First-principles data

Calculations on CdHgZnS3 [P3m1] (+2% biaxial strain in the (0001) plane, other dimensions held) with DFT-PBE yield an avg. NN distance rNN of 2.494 Å, a minimum first-shell coordination distance d_min of Zn of 2.362 Å and a largest Zn–ligand distance in the first coordination shell of 2.501 Å.

With DFT-PBEsol, we obtain for WMoCo₂ [#65] (constrained to the TaMoCo₂ lattice) an avg. NN distance rNN of 2.622 Å and a mean bond length between the W site and its 12 nearest neighbours of 2.641 Å.

With DFT-PBE, we obtain for PtNiGe₂ [#31] (uniaxial strain ∥ [001]: +2%) an a-axis lattice constant of 3.630 Å, a unit cell dimension b of 5.539 Å, a length of lattice vector c of 6.185 Å, a density ρ of 10.65 g/cm^3, an avg. NN distance rNN of 2.456 Å and a minimum first-shell coordination distance d_min of Ge of 2.441 Å.

Calculations on Ge₁₁Si [#156] with GFN1-xTB (tight binding) (remark: without LO-TO splitting) yield a highest optical phonon frequency at Γ of 311 cm^-1.

Calculations on Ag3Sb [Pmm2] with DFT-r2SCAN yield a largest Ag–ligand distance in the first coordination shell of 3.242 Å.

With DFT-PBEsol, we obtain for CoNi2Si [Fm-3m] a V/N of 10 Å^3/atom.

With SevenNet-0 (machine-learned potential), we obtain for Cs₂Ge₂Cl₃Br₃ [#8] ((001) plane strained biaxially by +1.2%) a V/N of 38 Å^3/atom.

In experiments on unstrained SrSi2 (P4132), the band gap is 0.04 eV (infrared optical conductivity). With DFT (LDA), we obtain for SrSi₂ (strontium disilicide) [#213] ((111) plane strained biaxially by -4.5%) a computed band gap of 0.0 eV.